Q: What does DFT (r2SCAN) give for the potassium gold oxide K8Au6O in R-3, No. 148?
A: The atomic volume is 33.4 Å³/atom.

Q: What does DFT (r2SCAN) give for AgAu6Zn5 intermetallic in Cmmm, No. 65?
A: The atomic volume is 16.0 Å³/atom.

Task: estimate the DFT (r2SCAN) result for FeCoAl2 in Pmma.
Answer: atomic volume 11.8 Å³/atom

When La (Fm-3m) is measured, the volume is 37.13 Å³/atom (diffraction).
Q: What does DFT (r2SCAN) give for La in R-3m?
A: The atomic volume is 37.5 Å³/atom.

Experiment gives C4H6N6O6 (P-1) a volume of 10.19 Å³/atom (296 K, diffraction).
Q: What does r²SCAN+rVV10 give for C4H6N6O6 in P-1, No. 2?
A: The atomic volume is 9.1 Å³/atom.

Q: What does r²SCAN+rVV10 give for ordered Na3Sb0.5P0.5 in P-6m2, No. 187?
A: The atomic volume is 25.9 Å³/atom.

Q: What does r²SCAN+U+rVV10 give for the rubidium thallium manganese bromide RbTlMn2Br6 in C2/c, No. 15?
A: The atomic volume is 34.1 Å³/atom.

Q: What does DFT (r2SCAN) give for the calcium gold silicide Ca2Au5Si2 in P4/mmm, No. 123?
A: The atomic volume is 19.4 Å³/atom.

Task: estimate the r²SCAN+U result for the potassium neptunium tin oxide K2NpSnO6 in Fm-3m, No. 225.
Answer: atomic volume 14.1 Å³/atom

Q: What does r²SCAN+U+rVV10 give for the potassium chromium iodide K2CrI4 in I4/mmm, No. 139?
A: The atomic volume is 39.7 Å³/atom.

Task: estimate the DFT (r2SCAN) result for CaPb(BO3)2 in R-3, No. 148.
Answer: atomic volume 11.7 Å³/atom

Q: What does DFT (r2SCAN) give for the scandium zinc nitride Sc3Zn3N in Fd-3m, No. 227?
A: The atomic volume is 15.4 Å³/atom.

Task: estimate the DFT (r2SCAN) result for Y2Ni4CuGa3 intermetallic in P-4m2, No. 115.
Answer: atomic volume 15.6 Å³/atom

Q: What does DFT (r2SCAN) give for BaPd2InGa intermetallic in P4/nmm, No. 129?
A: The atomic volume is 23.1 Å³/atom.

Q: What does DFT (r2SCAN) give for the magnesium iron phosphide Mg2Fe12P7 in Pm, No. 6?
A: The atomic volume is 12.3 Å³/atom.

Task: estimate the DFT (r2SCAN) result for RbAg(SeO4)2 in C2/m, No. 12.
Answer: atomic volume 15.7 Å³/atom

Task: estimate the DFT (r2SCAN) result for BaSrZrSnO6 in F-43m, No. 216.
Answer: atomic volume 14.1 Å³/atom

Q: What does DFT (r2SCAN) give for Ba2IrGa3 in P63/mmc?
A: The atomic volume is 24.3 Å³/atom.

When C3H2CuN7 (P21/c) is measured, the volume is 10.47 Å³/atom (296 K, diffraction).
Task: estimate the r²SCAN+rVV10 result for C3H2CuN7 in P2_1/c, No. 14.
Answer: atomic volume 9.8 Å³/atom

Task: estimate the DFT (r2SCAN) result for the ruthenium phosphide Ru3P2 in P-3m1, No. 164.
Answer: atomic volume 13.8 Å³/atom

Q: What does DFT (r2SCAN) give for barium manganese arsenide in I4/mmm, No. 139?
A: The atomic volume is 23.4 Å³/atom.

Task: estimate the DFT (r2SCAN) result for Ta4C2SbAs in P-6m2, No. 187.
Answer: atomic volume 15.0 Å³/atom

Q: What does DFT (r2SCAN) give for the calcium iridium boride Ca2Ir5B4 in Fmmm, No. 69?
A: The atomic volume is 13.8 Å³/atom.

Q: What does DFT (r2SCAN) give for CaZrNi2 intermetallic in P4/mmm, No. 123?
A: The atomic volume is 18.3 Å³/atom.

Q: What does DFT (r2SCAN) give for TiFe6Ga intermetallic in P4/mmm, No. 123?
A: The atomic volume is 12.4 Å³/atom.

Q: What does r²SCAN+rVV10 give for TiSe2I2 in P-1, No. 2?
A: The atomic volume is 30.0 Å³/atom.

Task: estimate the DFT (r2SCAN) result for the lanthanum lead antimonide La5Pb3Sb in P6_3/mcm, No. 193.
Answer: atomic volume 34.3 Å³/atom

Task: estimate the r²SCAN+rVV10 result for the rubidium lithium niobium bromide RbLiNbBr6 in P-31c, No. 163.
Answer: atomic volume 33.4 Å³/atom

Q: What does r²SCAN+rVV10 give for C19H9F6O3P in R-3c, No. 167?
A: The atomic volume is 10.2 Å³/atom.

Task: estimate the DFT (r2SCAN) result for the titanium vanadium antimonide Ti8VSb2 in Immm, No. 71.
Answer: atomic volume 17.6 Å³/atom

Task: estimate the DFT (r2SCAN) result for Cu2CdGeSeS3 in Cm, No. 8.
Answer: atomic volume 20.6 Å³/atom

Q: What does DFT (r2SCAN) give for the cerium iron hydride CeFe2H6 in P6/mmm, No. 191?
A: The atomic volume is 8.5 Å³/atom.